Computed values

With PBE+D3(BJ), we obtain for SnSb₂Se₂Te₂ (R3m) (remark: without LO-TO splitting) a highest Γ-point phonon frequency of 178 cm^-1.
Calculations on silicon-site gallium (site 1 of 2) in Ge₃Si₂C (P3m1) (on 1 of 8 sublattice sites) with DFT (PBE) yield an a-axis lattice constant of 3.741 Å, a c-axis length of 9.339 Å and a volumetric strain based on volume per atom of 0.457 %.
Calculations on a neutral sulfur vacancy in 2H-tungsten disulfide (P6₃/mmc) (supercell size: 24 atoms, chemical potential limit: S-rich) with PET-OMat-S (machine-learned potential) (remark: doubtful: it includes the strain energy of another functional's geometry) yield an energy of formation of 2.99 eV.
Calculations on the (100) surface plane of MnP-type platinum silicide (d_slab = 8.4 Å) with DFT (r2SCAN) (remark: doubtful) yield an electronic density of states near the Fermi level (within about 0.2 eV) of 0.317 states/eV per atom.
Calculations on Mo₂S₃Se (P2/m) with DFT (r2SCAN) yield a hole conductivity effective mass (directional harmonic mean) of 0.746 m_e.
With DFT (r2SCAN), we obtain for the (112̄0) surface plane of GeSb₂Se₄ (R3̄m) (d_slab = 7.6 Å) a conduction band minimum below the vacuum level of 4.14 eV.
With DFT (PBEsol), we obtain for a neutral Ga vacancy in Ga4SbAs3 (P-43m) (32-atom cell) a calculated E_gap (HOMO-LUMO) of 0.000 eV.
With DFT (LDA), we obtain for a nanosheet of BiSbTe₃ (R3m) (1-layer slab) an electron effective mass of 0.09 m_e.
With DFT (PBEsol), we obtain for the (100) surface of CoNiAl2 (Pmma) (8.1 Å film) a mean distance to the closest neighbouring atom of 2.410 Å, a film thickness measured between the outermost atomic centers of 6.352 Å and a separation of the closest pair of atoms of 2.368 Å.
With DFT (PBEsol), we obtain for the (110) surface plane of In₂Au (Fm3̄m) (d_slab = 11.6 Å) a γ_surf of 0.73 J/m².
Calculations on sulfur-site chlorine (site 4 of 5) in Mo₂W₂S₅Se₃ (P3m1) (on 1 of 15 sublattice sites) with PBE+D3(BJ) yield a substitution energy E_sub of 1.57 eV.
With DFT (PBE), we obtain for a (110)-cut slab of Al₂AgCo (thickness ≈ 8 Å, indices referred to the ordered cell) a calculated electronic band gap of 0.00 eV.
Calculations on Sb substituting for Zn in HgZnTe2 (R3m) (1 in 7) with DFT (PBE) (remark: doubtful: it includes the strain energy of another functional's geometry) yield a substitution energy E_sub of 1.72 eV.
With DFT (PBEsol), we obtain for the (112̄0) surface plane of AlGaSb₂ (R3m) (d_slab = 8.7 Å) a γ_surf of 0.59 J/m².
With DFT (LDA), we obtain for arsenic-site sulfur in Al₄P₃As (R3m) (on 1 of 4 sublattice sites) (remark: doubtful: it includes the strain energy of another functional's geometry) a substitution energy E_sub of -0.37 eV.
Calculations on a neutral hafnium vacancy in TaHfSi₂ (R3̄m) (calculated in a cell of 28 atoms) with DFT (PBEsol) yield a mean outward displacement of first-shell atoms from the defect site of -0.442 Å and a greatest distance moved by any host atom of 0.621 Å.
With rev-vdW-DF2, we obtain for a neutral tungsten vacancy (next to 3 Se and 3 Te) in Mo₂W₂SeTe₇ (P3m1) (supercell size: 36 atoms, reference: pure elements) an energy of formation of 3.02 eV.
In the lab, the (110) surface of GaP (F-43m) shows an electron affinity of 3.74 eV ((110) face, photoemission ionisation energy less the band gap). Calculations on the (110) surface plane of cubic gallium phosphide (d_slab = 5.8 Å) with DFT (r2SCAN) yield a conduction band minimum below the vacuum level of 4.95 eV.
Calculations on Li4TaBiNb2O12 (C2) with DFT (PBE) (remark: doubtful) yield a hole conductivity effective mass (directional harmonic mean) of 2.087 m_e.
Calculations on the (001) surface of Ta3N5 (Cmcm) (15.5 Å film) with DFT (LDA) (remark: doubtful: it includes the strain energy of another functional's geometry) yield a γ_surf of 2.13 J/m².
Calculations on indium-site magnesium in GaInAsSb (R3m) (on 1 of 7 sublattice sites) with PET-MAD-S 1.6 (machine-learned potential) yield a substitution energy E_sub of -0.07 eV.
With DFT (PBE), we obtain for the (010) surface plane of FeB-type NiY (d_slab = 4.1 Å) (remark: doubtful) an electronic density of states near the Fermi level (within about 0.2 eV) of 0.468 states/eV per atom.
Calculations on a neutral germanium vacancy in Si₄C₃Ge (P4̄m2) (calculated in a cell of 32 atoms) with DFT (PBE) yield an electronic density of states near the Fermi level (within about 0.4 eV) of 0.144 states/eV per atom.
With DFT (r2SCAN), we obtain for the (100) surface plane of MoGeSi (Pmn2₁) (d_slab = 3.4 Å) an electronic density of states near the Fermi level (within about 0.2 eV) of 0.456 states/eV per atom.
Calculations on a nanosheet of ReMo₃S₅Te₃ (Cm) (layer count 2) with PBE+D3(BJ) (remark: doubtful) yield an E_vac − EF of 4.70 eV.
With r2SCAN+D3(BJ), we obtain for a neutral copper interstitial in SiGe₅N₈ (Pm) (calculated in a cell of 28 atoms) a calculated maximum gap around the Fermi energy of 1.855 eV and a calculated E_gap (HOMO-LUMO) of 0.000 eV.
Calculations on a nanosheet of TiHf₃S₈ (P2/m) (layer count 2) with PBE+D3(BJ) yield a conduction band minimum below the vacuum level of 5.60 eV.
Calculations on the (100) surface plane of indium bismuthide (P4/nmm) (d_slab = 12.4 Å) with PET-OMat-S (machine-learned potential) yield a γ_surf of 0.30 J/m².
Calculations on the (111) surface plane of Cu3Au-type MnNi₃ (d_slab = 6.1 Å) with DFT (PBEsol) yield an electronic density of states near the Fermi level (within about 0.2 eV) of 1.363 states/eV per atom, a spin polarization ratio near the Fermi energy of -29.40 % and a largest single-site spin moment (m_max) of 3.425 μB.
With revPBE, we obtain for the (112̄0) surface plane of B₂NP (R3m) (d_slab = 7.3 Å) (remark: doubtful: it includes the strain energy of another functional's geometry) a γ_surf of 0.41 J/m².
Calculations on the (101) surface plane of PdLi₂H₄ (I4/mmm) (d_slab = 14.7 Å) with DFT (PBE) yield a conduction band minimum below the vacuum level of 3.80 eV.
With DFT (LDA), we obtain for SnBi₂K₂S₆ (P3̄1m) an average ε∞ of 7.506 and a zero-frequency electronic refractive index (directional average) of 2.740.